Calculated properties

Compound  Symmetry  Case  Method  Remark  Result  measured
cubic scandium gallium silicide (Sc3GaSi)  No. 221  -  r2SCAN meta-GGA  -  cell volume per atom 24.4 Å3/atom  -
SnO  Pmn21  +1.8% shear strain between [001] and [100]  PBE+D3(BJ)  -  lowest zone-center optical phonon frequency (negative if imaginary) 95.68 cm-1; average ε_∞ 7.475  -
monoclinic tantalum niobium oxide (Ta3NbO10)  No. 6  under +3% shear between [100] and [010]  PET-MAD-S 1.6+D3(BJ) (machine-learned potential)  -  strain energy 2.199 meV atom⁻¹; shear stress τ 1.703 GPa  -
monoclinic zirconium platinum cobalt silicide (ZrPt2CoSi4)  No. 6  -  DFT (PBEsol)  -  DOS near E_F (about ±0.2 eV) 0.355 states/eV per atom  -
tetragonal CdCaPF  No. 129  -  r2SCAN+rVV10+SOC  -  second-order elastic constant C33 88.36 GPa; second-order elastic constant C44 23.85 GPa; isotropic Poisson ratio (VRH) 0.302; polycrystalline longitudinal sound velocity 4.779 km s⁻¹; transverse elastic wave velocity in the polycrystal 2.547 km s⁻¹; Debye temperature derived from elastic moduli 322.4 K  -
HgAgO  F-43m  -  SevenNet-0 (machine-learned potential)  without LO-TO splitting  ω_max(Γ) 96 cm-1  -
cubic perovskite MgAgF3  No. 221  -  GW (G₀W₀@PBE)  -  computed band gap 4.98 eV  -
TiOCl  -  sheet  r2SCAN meta-GGA  -  WF 5.17 eV  -
WZ InP  -  -2% biaxial strain parallel to (11-20)  DFT (PBEsol)  -  length of lattice vector a 4.101 Å; c-axis lattice parameter 6.667 Å; calculated density 4.897 g cm⁻³; average nearest-neighbour interatomic distance 2.516 Å; shortest center-to-vertex distance in the P coordination polyhedron 2.516 Å; d_max from P to its first coordination shell 2.530 Å  InP (P63mc): a = 4.142, c = 6.801 Å (nanostructure, X-ray diffraction); unstrained InP (F-43m): density = 4.79 g/cm³ (theoretical density)
ZrMo3Te8  Pm  +1.2% uniaxial strain along [001]  vdW-DF-C09  -  DOS near E_F (about ±0.4 eV) 0.536 states/eV per atom  -
tetragonal zirconium silicide (Zr2Si)  No. 140  +3% biaxial strain parallel to (001)  revPBE  -  DOS near E_F (about ±0.2 eV) 0.468 states/eV per atom  -
monoclinic Al4GeO8  No. 12  -  DFT-LDA  -  cell volume per atom 9.6 Å3/atom  -